Simulation summary

A neutral O vacancy (next to 3 Ge and 1 Mg) in Mg2Ge3O8 [P63mc] (26-atom cell) was studied in BLYP, where its calculated widest DOS gap near the Fermi level E$_{F}$ equals 1.517 eV and its calculated highest occupied to lowest unoccupied eigenvalue gap equals 1.517 eV. An Al substitutional on In (AlIn) (site 1 of 2) in ordered In$_{0.5}$Ga$_{0.5}$N [No. 9] (substituted fraction x = 1/12) was studied in DD-r²SCANH, where its calculated widest DOS gap near the Fermi level E$_{F}$ equals 2.107 eV and its calculated highest occupied to lowest unoccupied eigenvalue gap equals 2.107 eV. In experiments on In0.5Ga0.5N (alloy, wurtzite, P63mc), the band gap is 1.75 eV (film, 295 K, optical absorption). A Si substitutional on Ga (SiGa) (site 3 of 3) in In$_{2}$Ga$_{3}$Al$_{2}$N$_{7}$ [No. 8] (16.7% Si-doped) was studied in GGA-PBEsol, where its calculated widest DOS gap near the Fermi level E$_{F}$ equals 1.077 eV and its calculated highest occupied to lowest unoccupied eigenvalue gap equals 0.000 eV. Within mBJ, orthorhombic MgGeN2 [Pna21] is found to have a calculated widest DOS gap near the Fermi level E$_{F}$ of 4.372 eV and a calculated highest occupied to lowest unoccupied eigenvalue gap of 4.372 eV. Measurements on MgGeN2 (Pna21) find a band gap of 4.28 eV (film, optical transmittance). A Hf substitutional on Nb (HfNb) in KNaLaNbO$_{5}$ [No. 129] (substituted fraction x = 1/4) was studied in GGA-PBEsol, where its calculated widest DOS gap near the Fermi level E$_{F}$ equals 3.705 eV and its calculated highest occupied to lowest unoccupied eigenvalue gap equals 0.000 eV. An As substitutional on Sb (AsSb) in BaMg$_{2}$Sb$_{2}$ [No. 15] (substituted fraction x = 1/16) was studied in HSE06 hybrid DFT, where its calculated widest DOS gap near the Fermi level E$_{F}$ equals 1.782 eV and its calculated highest occupied to lowest unoccupied eigenvalue gap equals 1.782 eV. Within HSE06 hybrid DFT, a Be substitutional on O (BeO) in barium nickel trioxide [No. 186] (4.17% Be-doped) (remark: doubtful) is found to have a calculated widest DOS gap near the Fermi level E$_{F}$ of 2.199 eV, a calculated highest occupied to lowest unoccupied eigenvalue gap of 2.199 eV, a total magnetic moment per cell of 2 Bohr magnetons and a largest local magnetic moment (spin contribution) of 0.856 Bohr magnetons. A Ta substitutional on Zr (TaZr) in ZrSiC$_{2}$ [No. 156] (substituted fraction x = 1/9) was studied in WC, where its calculated widest DOS gap near the Fermi level E$_{F}$ equals 0.760 eV and its calculated highest occupied to lowest unoccupied eigenvalue gap equals 0.000 eV. A N substitutional on O (NO) (next to 3 Ca and 3 Cd) in Ca$_{2}$CdO$_{3}$ [No. 164] (substituted fraction x = 1/12) was studied in GGA-PBEsol, where its calculated widest DOS gap near the Fermi level E$_{F}$ equals 1.935 eV and its calculated highest occupied to lowest unoccupied eigenvalue gap equals 0.000 eV. A neutral O vacancy (VO) (next to 1 Fe and 1 Ta) in K$_{3}$Ta$_{2}$FeO$_{9}$ [No. 164] (30 atoms per supercell) was studied in HSE06 hybrid DFT, where its calculated widest DOS gap near the Fermi level E$_{F}$ equals 1.700 eV, its calculated highest occupied to lowest unoccupied eigenvalue gap equals 1.700 eV, its total magnetic moment per cell equals 8 Bohr magnetons and its largest local magnetic moment (spin contribution) equals 3.281 Bohr magnetons. Within HSE06 hybrid DFT, a Mn substitutional on As (MnAs) (6-fold site) in arsenic(III) selenide [No. 12] (substituted fraction x = 1/12) is found to have a calculated widest DOS gap near the Fermi level E$_{F}$ of 0.464 eV, a calculated highest occupied to lowest unoccupied eigenvalue gap of 0.402 eV, a total magnetic moment per cell of 4 Bohr magnetons and a largest local magnetic moment (spin contribution) of 4.087 Bohr magnetons. In the lab, undoped As2Se3 (amorphous) shows an optical gap of 1.76 eV (300 K, liquid quenched). Within HSE06 hybrid DFT, a neutral Cu interstitial in In6GaP7 [Imm2] (28-atom cell) is found to have a calculated widest DOS gap near the Fermi level E$_{F}$ of 1.246 eV and a calculated highest occupied to lowest unoccupied eigenvalue gap of 0.000 eV. In$_{2}$Al$_{5}$P$_{5}$As$_{2}$ [No. 160] was studied in r2SCAN meta-GGA, where its calculated widest DOS gap near the Fermi level E$_{F}$ equals 1.397 eV and its calculated highest occupied to lowest unoccupied eigenvalue gap equals 1.397 eV. A neutral Ac vacancy (VAc) in K$_{2}$AcLaS$_{4}$ [No. 10] (32 atoms per supercell) was studied in r2SCAN meta-GGA, where its calculated widest DOS gap near the Fermi level E$_{F}$ equals 2.826 eV and its calculated highest occupied to lowest unoccupied eigenvalue gap equals 0.077 eV. Within HSE06 hybrid DFT, a Sn substitutional on Bi (SnBi) in LaBi$_{2}$O$_{4}$I [No. 123] (substituted fraction x = 1/8) (remark: doubtful) is found to have a calculated widest DOS gap near the Fermi level E$_{F}$ of 0.873 eV. A H substitutional on O (HO) (6-fold site) in CsNaTiO$_{3}$ [No. 63] (substituted fraction x = 1/18) was studied in HSE06 hybrid DFT, where its calculated widest DOS gap near the Fermi level E$_{F}$ equals 3.067 eV, its calculated highest occupied to lowest unoccupied eigenvalue gap equals 2.307 eV, its total magnetic moment per cell equals 1 Bohr magnetons and its largest local magnetic moment (spin contribution) equals 0.676 Bohr magnetons. Within HISS, ordered In$_{0.6}$Ga$_{0.4}$N [No. 44] is found to have a calculated widest DOS gap near the Fermi level E$_{F}$ of 1.925 eV and a calculated highest occupied to lowest unoccupied eigenvalue gap of 1.925 eV. Within DD-r²SCANH, lanthanum zirconium oxide [No. 227] is found to have a calculated widest DOS gap near the Fermi level E$_{F}$ of 6.526 eV and a calculated highest occupied to lowest unoccupied eigenvalue gap of 6.526 eV. A F substitutional on O (FO) in CoB$_{2}$SnO$_{6}$ [No. 148] (substituted fraction x = 1/18) was studied in HSE06 hybrid DFT (remark: doubtful), where its calculated widest DOS gap near the Fermi level E$_{F}$ equals 2.074 eV. Within HSE06 hybrid DFT, disodium tellurite [No. 14] is found to have a calculated widest DOS gap near the Fermi level E$_{F}$ of 4.539 eV and a calculated highest occupied to lowest unoccupied eigenvalue gap of 4.539 eV. Within r²SCAN+D4, Bi substituting for S in Cs3KS2 [P-4m2] (1 in 8) (remark: doubtful) is found to have a calculated widest DOS gap near the Fermi level E$_{F}$ of 0.835 eV. Within HSE06 hybrid DFT, V substituting for Mo in MoCoGa [F-43m] (1 in 8) is found to have a calculated widest DOS gap near the Fermi level E$_{F}$ of 0.225 eV and a calculated highest occupied to lowest unoccupied eigenvalue gap of 0.000 eV. A Ca substitutional on Nb (CaNb) in lithium niobite (LiNbO$_{2}$) (substituted fraction x = 1/8) was studied in HSE06 hybrid DFT, where its calculated widest DOS gap near the Fermi level E$_{F}$ equals 0.531 eV, its calculated highest occupied to lowest unoccupied eigenvalue gap equals 0.531 eV, its total magnetic moment per cell equals 3 Bohr magnetons and its largest local magnetic moment (spin contribution) equals 0.440 Bohr magnetons. ordered In$_{0.75}$Ga$_{0.25}$S [No. 6] was studied in HSE06 hybrid DFT, where its calculated widest DOS gap near the Fermi level E$_{F}$ equals 1.914 eV and its calculated highest occupied to lowest unoccupied eigenvalue gap equals 1.914 eV. Neutral interstitial Rb (Rb$_\text{i}$) in RbGeO$_{6}$I [No. 149] (27 atoms per supercell) was studied in DFT-LDA, where its calculated widest DOS gap near the Fermi level E$_{F}$ equals 2.286 eV and its calculated highest occupied to lowest unoccupied eigenvalue gap equals 0.000 eV. Si$_{5}$C$_{7}$ [No. 6] was studied in GGA-PBEsol, where its calculated widest DOS gap near the Fermi level E$_{F}$ equals 0.298 eV and its calculated highest occupied to lowest unoccupied eigenvalue gap equals 0.298 eV. Within BLYP, a Rh substitutional on In (RhIn) in thortveitite-type indium pyrosilicate (substituted fraction x = 1/8) is found to have a calculated widest DOS gap near the Fermi level E$_{F}$ of 1.884 eV and a calculated highest occupied to lowest unoccupied eigenvalue gap of 1.884 eV. A neutral Te vacancy (VTe) (site 4 of 4) in ordered CdS$_{0.2}$Te$_{0.8}$ [No. 8] (30 atoms per supercell) was studied in PBE0@PBE (remark: doubtful), where its calculated widest DOS gap near the Fermi level E$_{F}$ equals 1.700 eV. A neutral Cl vacancy (VCl) in K$_{2}$SCl$_{6}$ [No. 225] (36 atoms per supercell) was studied in HSE06 hybrid DFT, where its calculated widest DOS gap near the Fermi level E$_{F}$ equals 1.927 eV, its calculated highest occupied to lowest unoccupied eigenvalue gap equals 1.927 eV, its total magnetic moment per cell equals 1 Bohr magnetons and its largest local magnetic moment (spin contribution) equals 0.371 Bohr magnetons. Cd$_{6}$S$_{2}$Se$_{3}$Te [No. 6] was studied in HSE06@PBE, where its calculated widest DOS gap near the Fermi level E$_{F}$ equals 1.080 eV and its calculated highest occupied to lowest unoccupied eigenvalue gap equals 1.080 eV. Within r2SCAN meta-GGA, As substituting for N (site 4 of 4) in Mg2SnSiN4 [P21] (1 in 16) is found to have a calculated widest DOS gap near the Fermi level E$_{F}$ of 1.946 eV and a calculated highest occupied to lowest unoccupied eigenvalue gap of 1.946 eV. A Sb substitutional on Te (SbTe) (site 5 of 6) in MgCd$_{4}$ZnTe$_{6}$ [No. 156] (16.7% Sb-doped) was studied in r2SCAN meta-GGA, where its calculated widest DOS gap near the Fermi level E$_{F}$ equals 0.273 eV and its calculated highest occupied to lowest unoccupied eigenvalue gap equals 0.000 eV.